First-principles data

Task: estimate the PET-OMAD-S (machine-learned potential) result for PtZnAu2 [I4/mmm] (remark: doubtful: the cell and its end members may not have kept one structure).
Answer: energy of mixing ΔE_mix (reference states: PtAu3 and PtZn3, both in space group P4/mmm) -154.4 meV per atom

Q: What does PET-OMat-S+D3(BJ) (machine-learned potential) give for RbMgSb [P4/nmm]?
A: The volume per atom is 32.9 Å³/atom.

Task: estimate the rVV10 result for carbon dioxide (CO2) [R-3m] (at a pressure of 3 GPa).
Answer: volume per atom 11.9 Å³/atom
Experimentally, CO2 (Pa-3) at ambient pressure has a volume of 14.82 Å³/atom (150 K, diffraction).

Q: What does r2SCAN+D3(BJ) give for AgCu5 [P4/mmm] (at a pressure of 5 GPa)?
A: The calculated bandgap is 0.00 eV.

Task: estimate the r2SCAN result for Fr2PdH6 [Fm-3m] (at a pressure of 3 GPa) (remark: without LO-TO splitting).
Answer: highest optical phonon frequency at Γ 1995 1/cm

Q: What does AM05 give for LiZrPtIn [F-43m] ((001)-plane biaxial strain: +2%, cell clamped out of plane)?
A: The strain-induced change in total energy is 12.10 meV per atom and the half-trace of the in-plane stress tensor (compression negative) is 5.434 GPa.

Q: What does r2SCAN+D3(BJ) give for aluminum niobate (AlNbO4) [P2/c]?
A: The static dielectric constant ε0 is 21.6.
Experiment gives AlNbO4 (C2/m) a static permittivity of 12 (ceramic, at microwave frequency).

Task: estimate the PBEsol result for CsMg4As3 [P4/mmm].
Answer: ΘD (elastic) 256.3 K

Q: What does TM give for AlN [F-43m] (-3% uniaxial strain along [110], other dimensions held)?
A: The calculated lowest direct bandgap is 4.328 eV.
Experiment gives AlN (F-43m) a smallest direct gap of 5.93 eV (film, spectroscopic ellipsometry).

Task: estimate the HISS result for BeHg3S4 [I-42m] (-1% (001) biaxial strain) (remark: without LO-TO splitting).
Answer: highest optical phonon frequency at Γ 510 1/cm

Task: estimate the rVV10 result for ZrTiTe4 [P2/m].
Answer: lattice constant a 6.650 angstrom, lattice constant b 3.926 angstrom, cell length c 6.816 angstrom, density 6.060 g cm⁻³, mean nearest-neighbour (NN) spacing 2.843 angstrom and ∠(a, c) of the conventional cell 90.04 degrees
Experiment gives it c = 6.55 Å (X-ray diffraction, on the paper's own axes).

Task: estimate the WC result for Ta2ZrN3 [P-62c] (remark: doubtful: it includes the strain energy of another functional's geometry).
Answer: E_form -1.69 eV per atom

Q: What does MN15-L give for ZnAl2Se2S2 [P2]?
A: The hole eff. mass (directional harmonic avg.) is 0.817 m_0.

Task: estimate the PBEsol result for Ba2Pt2Zn [R-3m].
Answer: C11 66.48 GPa, C12 22.99 GPa, C13 3.24 GPa, C33 20.35 GPa and C44 -3.15 GPa

Q: What does HSE06 give for CaCdOS [P6_3mc] (fixed CaCdOSe cell)?
A: The lowest zone-centre optic mode frequency (negative when imaginary) is 44.74 1/cm.

Task: estimate the PBEsol result for Al3P2As [I-4m2] (remark: doubtful).
Answer: effective mass of electrons 0.32 m_0

Task: estimate the AFQMC result for RbAsH [P-1].
Answer: cohesive energy of the solid 2.389 eV per atom

Q: What does r2SCAN give for Au4SnSb [C2/m]?
A: The lowest zone-centre optic mode frequency (negative when imaginary) is 14.22 1/cm.

Task: estimate the HISS result for Pt2CuZn [P4/mmm].
Answer: DOS within ~0.2 eV of EF 0.241 states/eV per atom, mean Fermi velocity ⟨vF⟩ 10.96 10⁵ m/s, isotropic shear modulus μ (Hill approximation) 69.28 GPa, VRH Young's modulus 186.0 GPa, C11 274.3 GPa and C12 164.4 GPa

Q: What does r2SCAN give for Zr2NbPd [P4/mmm]?
A: The density is 8.198 g cm⁻³, the mean nearest-neighbour (NN) spacing is 2.925 angstrom, the lattice constant a is 3.371 angstrom, the cell length c is 6.807 angstrom and the average Pd-site bond length (14 nearest neighbors) is 3.119 angstrom.

Task: estimate the PET-OMAD-S (machine-learned potential) result for MgCd3S4 [R3m] (-1.5% (10-10) biaxial strain).
Answer: strain-induced change in total energy 2.492 meV per atom and half-trace of the in-plane stress tensor (compression negative) -1.119 GPa

Task: estimate the r2SCAN result for Pd4AgAu3 [R-3m].
Answer: DOS within ~0.4 eV of EF 0.666 states/eV per atom, frequency of the highest optical mode at Γ in the computed cell 193.3 1/cm and energy of mixing ΔE_mix (reference states: PdAg and PdAu, both in space group R-3m) -14.17 meV per atom

Q: What does PBEsol give for MgPtPd2 [P4/mmm]?
A: The volume per atom is 14.9 Å³/atom.

Task: estimate the HSE06 result for Ta2Co [I4/mcm].
Answer: lowest zone-centre optic mode frequency (negative when imaginary) 71.55 1/cm